First-principles data

Calculations on Mg2SeTe [R-3m, No. 166] (external pressure of 4 GPa) with r²SCAN yield a lowest Γ-point phonon frequency excluding acoustic modes (imaginary reported as negative) of 94.72 1/cm.
With evGW0@r²SCAN, we obtain for Ba3STe2 [P-3m1] a calculated bandgap of 3.0 eV.
With CAM-B3LYP, we obtain for MgCdZn2Se2S2 [C2, No. 5] a G_Hill of 26.97 GPa, a VRH-averaged elastic modulus E of 70.79 GPa, a highest phonon frequency at q = 0 for the cell used in the calculation of 349.8 1/cm, a ΔE_mix vs. I-42m MgCdZn2Se4 and I-42m MgCdZn2S4 of 5.141 meV atom⁻¹, a polycrystalline Poisson's ratio ν (Hill average) of 0.312 and a longitudinal wave velocity of the polycrystalline aggregate of 4.790 km s⁻¹.
With AM05, we obtain for intermetallic AgZr [P-3m1, No. 164] a V/N of 19 A^3/atom. In the lab, AgZr (P4/nmm) shows a volume of 19.85 Å³/atom (diffraction).
With v2-sregTM, we obtain for Lu2Mn3NiGe4 [C222] a calculated bandgap of 0.0 eV.
Calculations on gold tin antimonide (Au6SnSb) [Fm-3m, No. 225] with TPSS yield an E_f of 0.0 eV per atom.
Calculations on cadmium mercury selenide (Cd2HgSe3) [Cmc21, No. 36] with N12 yield a V/N of 29 A^3/atom.
With HSE06, we obtain for intermetallic LaAgPt2Tl2 [Cccm, No. 66] a lowest Γ-point phonon frequency excluding acoustic modes (imaginary reported as negative) of -60.36 1/cm.